- trirutile MgBi2O6, manganese on the bismuth site, substitution level 1/8: HISS computed max. energy gap near E_F 0.778 eV, computed energy of the lowest unoccupied state relative to the highest occupied state 0.767 eV, net magnetic moment of the simulation cell (spin only) 2 Bohr magnetons, maximum atom-resolved spin moment 2.766 Bohr magnetons [lab value: undoped MgBi2O6 (trirutile, P42/mnm): band gap 1.66 eV (powder, UV-Vis diffuse reflectance)]
- monoclinic LaAgGeTe3 (P21/m), neutral germanium on the tellurium site (next to 1 Ag, 2 Ge and 3 La), periodic cell with 24 atoms: DD-RSH-CAM computed max. energy gap near E_F 0.530 eV, computed energy of the lowest unoccupied state relative to the highest occupied state 0.228 eV
- rocksalt SrO, tantalum on the strontium site, substitution level 1/16: AM05 computed max. energy gap near E_F 2.921 eV, computed energy of the lowest unoccupied state relative to the highest occupied state 0.000 eV [lab value: undoped SrO (Fm-3m): band gap 5.8 eV]
- hexagonal magnesium nitride Mg3N2 (P63/mmc): M11 computed max. energy gap near E_F 7.969 eV, computed energy of the lowest unoccupied state relative to the highest occupied state 7.969 eV [lab value: Mg3N2 (Ia-3): band gap 2.8 eV]
- triclinic K2SnSeTe (P-1), neutral tin on the selenium site, periodic cell with 30 atoms: HISS computed max. energy gap near E_F 0.914 eV, computed energy of the lowest unoccupied state relative to the highest occupied state 0.914 eV
- rhombohedral ordered Mg0.5Zn0.5Sc2O4 (R3m), indium on the zinc site, substitution level 1/4: r²SCAN computed max. energy gap near E_F 3.374 eV, computed energy of the lowest unoccupied state relative to the highest occupied state 0.251 eV
- rutile GeO2 (P42/mnm), Sn substituting for Ge, 1 in 8: DD-r2SCANH computed max. energy gap near E_F 4.846 eV, computed energy of the lowest unoccupied state relative to the highest occupied state 4.846 eV [lab value: undoped GeO2 (rutile, P42/mnm): band gap 4.68 eV]
- α-KB3H8, zinc on the boron site (4-fold site), dopant: Zn, 16.7%: evGW0@r2SCAN computed max. energy gap near E_F 3.879 eV, computed energy of the lowest unoccupied state relative to the highest occupied state 3.062 eV
- rhombohedral cesium rhodium selenide CsRhSe2 (R3m), neutral missing cesium atom, periodic cell with 28 atoms: r²SCAN computed max. energy gap near E_F 1.149 eV, computed energy of the lowest unoccupied state relative to the highest occupied state 0.000 eV
- triclinic P2WO8 (P-1): r2SCAN+rVV10 computed max. energy gap near E_F 2.534 eV, computed energy of the lowest unoccupied state relative to the highest occupied state 2.534 eV
- Na6S2O9 (I4/mmm), Se substituting for O (6-fold site), 1 in 18: HSE06 computed max. energy gap near E_F 4.073 eV, computed energy of the lowest unoccupied state relative to the highest occupied state 4.073 eV
- delafossite AgAlO2 (R-3m): DD-r2SCANH computed max. energy gap near E_F 3.216 eV, computed energy of the lowest unoccupied state relative to the highest occupied state 3.216 eV [lab value: optical gap 3.6 eV (powder, diffuse reflectance)]
- monoclinic Na3Cu2SbO6 (C2/m), silver on the copper site, substitution level 1/6: HSE06 (remark: not the ground state) computed max. energy gap near E_F 2.195 eV, computed energy of the lowest unoccupied state relative to the highest occupied state 2.195 eV, net magnetic moment of the simulation cell (spin only) 4 Bohr magnetons, maximum atom-resolved spin moment 0.746 Bohr magnetons
- molybdite (MoO3), vanadium on the molybdenum site, dopant: V, 25%: TASK (remark: doubtful) computed max. energy gap near E_F 1.226 eV, computed energy of the lowest unoccupied state relative to the highest occupied state 0.000 eV [lab value: undoped MoO3 (Pnma): band gap 2.8 eV (powder, diffuse reflectance)]
- rhombohedral potassium cadmium bromide K4CdBr6 (R-3c), neutral interstitial potassium, periodic cell with 44 atoms: HSE06 computed max. energy gap near E_F 3.245 eV, computed energy of the lowest unoccupied state relative to the highest occupied state 0.891 eV, net magnetic moment of the simulation cell (spin only) 1 Bohr magnetons, maximum atom-resolved spin moment 0.329 Bohr magnetons
- monoclinic SiO2 (C2/m), germanium on the oxygen site (site 8 of 8), substitution level 1/24: HSE06 computed max. energy gap near E_F 3.381 eV, computed energy of the lowest unoccupied state relative to the highest occupied state 3.381 eV [lab value: undoped SiO2 (amorphous, fused silica): band gap 9.0 eV (298 K)]